Crystal; Symmetry; Case; Method; Theoretical smallest direct gap [eV]; measured
ordered YIn0.5Ga0.5O3; R3; at 12 GPa; LAK; 3.961; -
MoW3S8; R3m; -0.75% biaxial strain in the (0001) plane; HSE06; 2.130; Mo0.25W0.75S2 (alloy, P63/mmc): optical gap = 1.9 eV (1 layer, reflectance contrast at room temperature)
ordered Sc0.25Ga0.5Al0.25N; P-42m; +1% biaxial strain in the (001) plane; HSEsol; 4.119; -
ordered Cd0.25Zn0.75O; Cm; +1.5% biaxial strain in the (001) plane; HSE06@PBE; 1.850; Cd0.25Zn0.75O (alloy, P63mc): band gap = 2.46 eV (film, near-band-edge luminescence)